DFT results

formula  symmetry  system  method  remark  result  measured
klockmannite copper(II) selenide  -  +3% biaxial strain in the (0001) plane  DFT (r2SCAN)  -  density of states within about 0.4 eV of the Fermi level 0.399 states/eV per atom; energy relative to the unstrained cell 20.64 meV/atom; mean in-plane stress, positive in tension 4.916 GPa  -
Pb3C2Ge  Imm2  -  vdW-DF-C09  -  density of states within about 0.2 eV of the Fermi level 0.162 states/eV per atom; shear modulus (Hill average) 27.56 GPa; Young's modulus (Hill average) 72.09 GPa; Poisson's ratio (Hill average) 0.308; longitudinal speed of sound in a polycrystal 3.397 km/s; transverse speed of sound in a polycrystal 1.791 km/s  -
In5GaAl2N6Sb2  Pm  -  DFT (r2SCAN)  -  calculated band gap 0.00 eV  -
indium gallium aluminum nitride In2GaAlN4  No. 82  -  DFT (r2SCAN)  -  hole mass (harmonic mean over directions) 0.409 m_e  -
hexagonal Co<sub>3</sub>Hf<sub>3</sub>GeSi<sub>2</sub>  P-6, No. 174  -  DFT (LDA)  -  calculated band gap 0.00 eV  -
rhombohedral sodium indate (NaInO<sub>2</sub>)  R-3m, No. 166  -  HSE06@PBE  -  calculated band gap 3.27 eV  band gap 3.9 eV (powder)
rhombohedral cobalt monogermanide (CoGe)  R-3m, No. 166  +1% biaxial strain in the (11-20) plane  PET-OMat-S (machine-learned potential)  -  volume 13.0 Å³ per atom  -
ScOCl  P4/nmm  -  DFT (r2SCAN)  -  calculated band gap 4.48 eV  -
W3MoS8  P-6m2  -  PBE0@PBE  -  calculated smallest direct gap 2.734 eV  Mo0.25W0.75S2 (alloy, P63/mmc): band gap 2.27 eV (1 layer, 300 K, scanning tunnelling spectroscopy)
orthorhombic Co<sub>3</sub>Fe<sub>5</sub>  Cmmm, No. 65  -  DFT (PBEsol)  -  net magnetic moment 2.29 μB per atom  -
ScYAl2O6  R32  at 1.5 GPa  DFT (PBEsol)  -  calculated band gap 4.07 eV  -
tetragonal ordered Hf<sub>0.5</sub>Zr<sub>0.5</sub>O<sub>2</sub>  P4/mmm, No. 123  -  HSE06@PBE  -  calculated band gap 5.30 eV  -
orthorhombic Ta<sub>2</sub>S<sub>5</sub>  Pbam, No. 55  -  DFT (r2SCAN)  -  energy relative to the C2/m structure -3.72 meV/atom  -
CoCu3  R-3m  -  WC  -  density of states within about 0.2 eV of the Fermi level 0.665 states/eV per atom; mean Fermi velocity 4.272 10⁵ m/s; spin polarisation near the Fermi level -53.07 %; largest spin moment on one atom 1.654 μB  -
monoclinic ordered Hf<sub>0.75</sub>Ti<sub>0.25</sub>Te<sub>2</sub>  P2/m, No. 10  -  PBE+D3(BJ)  -  formation energy -0.79 eV per atom  -
rhombohedral zinc metasilicate (ZnSiO<sub>3</sub>)  R32, No. 155  -  rigid-ion Morse (force field)  without LO-TO splitting  highest zone-center phonon frequency 920 cm⁻¹  -
hexagonal ordered Hf<sub>0.5</sub>Ti<sub>0.5</sub>N  P-6m2, No. 187  -  PET-OMAD-S (machine-learned potential)  -  bulk modulus 243 GPa  -
tetragonal CuAl<sub>2</sub>  I4/mmm, No. 139  +2% uniaxial strain along [100], other dimensions held  PET-MAD-S 1.6 (machine-learned potential)  -  energy relative to the unstrained cell 2.703 meV/atom; uniaxial stress, positive in tension 2.974 GPa  -
trigonal Cd<sub>2</sub>AsCl  P3m1, No. 156  -2.4% biaxial strain in the (0001) plane  PW91  -  volume 30.1 Å³ per atom  -
orthorhombic NbScGe<sub>4</sub>  F222, No. 22  -  DFT (PBE)  -  density of states within about 0.2 eV of the Fermi level 0.346 states/eV per atom  -
trigonal Ni<sub>2</sub>IrSi<sub>6</sub>  P-3m1, No. 164  -  DFT (PBE)  -  formation energy -0.39 eV per atom  -
simple cubic antimony  -  -  LDA+SOC  -  mean Fermi velocity 15.47 10⁵ m/s  -
cubic indium (In)  Im-3m, No. 229  -  DFT (PBE)  doubtful  density 6.940 g/cm³  In (A6, I4/mmm): density 7.31 g/cm³ (298 K)
hexagonal tungsten mononitride (WN)  P6<sub>3</sub>/mmc, No. 194  -  TPSS  -  density of states within about 0.2 eV of the Fermi level 0.321 states/eV per atom  -
monoclinic PtNiCo<sub>4</sub>Ru<sub>2</sub>  P2/m, No. 10  -  MACE-MPA-0 (machine-learned potential)  -  volume 12.5 Å³ per atom  -
trigonal In<sub>2</sub>Ti<sub>4</sub>CN  P-3m1, No. 164  -  DFT (LDA)  doubtful: it includes the strain energy of another functional's geometry  formation energy -1.15 eV per atom  -
rhombohedral AlGa<sub>2</sub>ScO<sub>6</sub>  R3, No. 146  +3% biaxial strain in the (0001) plane, other dimensions held  DFT (PBE)  -  mean distance to the nearest neighbour 1.979 Å; shortest distance from Ga to its first shell of neighbours 1.995 Å; longest distance from Ga to its first shell of neighbours 2.197 Å  -
β-Li3PO4  Pmn21  -1.5% biaxial strain in the (100) plane  DFT (PBE)  -  calculated band gap 6.02 eV  unstrained Li3PO4 (Pnma): optical gap 8.37 eV (single crystal, 78 K, optical absorption edge at K = 100 cm-1)
trigonal ordered Zn<sub>0.5</sub>Cd<sub>0.5</sub>Se  P3m1, No. 156  +2.4% biaxial strain in the (0001) plane  MACE-MPA-0 (machine-learned potential)  -  energy relative to the unstrained cell 8.225 meV/atom; mean in-plane stress, positive in tension 1.987 GPa  -
monoclinic TaLi<sub>2</sub>O<sub>2</sub>  C2/m, No. 12  -  DFT (PBE)  -  density of states within about 0.4 eV of the Fermi level 0.169 states/eV per atom  -
rhombohedral ZrSi<sub>4</sub>C<sub>3</sub>Ge<sub>2</sub>  R3m, No. 160  at 6 GPa  DFT (LDA)  -  calculated band gap 0.00 eV  -
CuInSe2  P-4m2  +3% uniaxial strain along [001]  DFT (r2SCAN)  without LO-TO splitting  highest zone-center phonon frequency 210 cm⁻¹  unstrained CuInSe2 (I-42d): highest zone-centre phonon 212 cm⁻¹ (unpolarised far-infrared reflectivity)